Calculated properties

Calculations on IrAl3Cu2 in P4mm (at 1.5 GPa) with GGA-PBEsol yield a calculated VBM–CBM gap of 0.0 eV.
Calculations on trigonal ordered MoSe1.5Te0.5 in P3m1 with PBE+D3(BJ) yield a frequency of the lowest Γ-point optical mode (negative values denote imaginary frequencies) of 31.12 cm^-1.
Calculations on tetragonal TlCu2Se2 in I4/mmm (biaxially strained by -2.4% in the (100) plane) with GGA-PBEsol yield a unit cell dimension c of 13.79 Å, a density ρ of 8.269 g cm⁻³, a mean nearest-neighbour distance of 2.596 Å, a d_min(Tl–first shell) of 3.286 Å, a maximum distance from Tl to its first-shell neighbors of 3.286 Å and a strain perpendicular to the (100) plane of 2.132 %. Measurements on unstrained TlCu2Se2 (I4/mmm) find c = 14.01 Å (X-ray diffraction).
With HSE06@PBE, we obtain for trigonal Mg4H2O5 in P-3m1 (under uniaxial strain of +0.5% in the [1-100] direction) a calculated VBM–CBM gap of 6.1 eV.
With GGA-PBEsol, we obtain for Fe2PtNi in Cmmm (-3% biaxial strain in the (010) plane) a total magnetic moment per atom of 1.5 μ_B/atom.
With GGA-PBE, we obtain for trigonal Ti3CN2 in P-3m1 a DOS near E_F (about ±0.2 eV) of 0.396 states/eV per atom.
With GGA-PBEsol, we obtain for orthorhombic HfSrO3 in Cmcm (under uniaxial strain of +1% in the [100] direction) a calculated minimum direct energy gap of 3.850 eV. Measurements on HfSrO3 (Pnma) find a band gap of 6.1 eV (film, spectroscopic ellipsometry).
With vdW-DF-cx, we obtain for monoclinic ReWTe4 in P21/m (at 6 gigapascals) a DOS near E_F (about ±0.4 eV) of 0.414 states/eV per atom.
With GGA-PBE, we obtain for trigonal Mo2WZrN4 in P-3m1 (biaxially strained by -1% in the (11-20) plane) a strain perpendicular to the (11-20) plane of 0.761 %.
Calculations on monoclinic ordered Zr0.25Ti0.75O2 in P2 (at 5 gigapascals) with HSEsol yield a calculated minimum direct energy gap of 4.465 eV.
With GLLB-SC, we obtain for rutile GeO2 in P42/mnm a calculated VBM–CBM gap of 3.0 eV. When it is measured, the band gap is 4.68 eV (rutile).
With HSE06 hybrid DFT, we obtain for tetragonal ordered Cd0.2Zn0.8Se in I-4m2 a calculated VBM–CBM gap of 2.0 eV. Experimentally, Cd0.2Zn0.8Se (alloy, zincblende, F-43m) has a band gap of 2.37 eV (film, 300 K, spectroscopic ellipsometry).
With PBE0, we obtain for trigonal InScYN3 in P3m1 (biaxially strained by -1.6% in the (10-10) plane) a calculated VBM–CBM gap of 2.9 eV.
Calculations on tetragonal CdHf2 in I4/mmm with GGA-PBE yield a DOS near E_F (about ±0.2 eV) of 0.697 states/eV per atom and a mean Fermi velocity ⟨v_F⟩ of 3.287 10⁵ m/s.
With GW (G₀W₀@PBEsol), we obtain for trigonal Al2GaN3 in P3m1 (P3m1 site ordering, fraction of unlike pairs = 17%) a calculated VBM–CBM gap of 4.4 eV. As measured, Al2GaN3 (alloy, P63mc) has a band gap of 4.87 eV (film, optical transmittance and reflectance).
With GGA-PBE, we obtain for orthorhombic NiTiSi in Pnma (under uniaxial strain of -1.5% in the [010] direction) a volume of 13 Å^3/atom. In the lab, unstrained NiTiSi (Pnma) shows a volume of 13.19 Å³/atom (diffraction).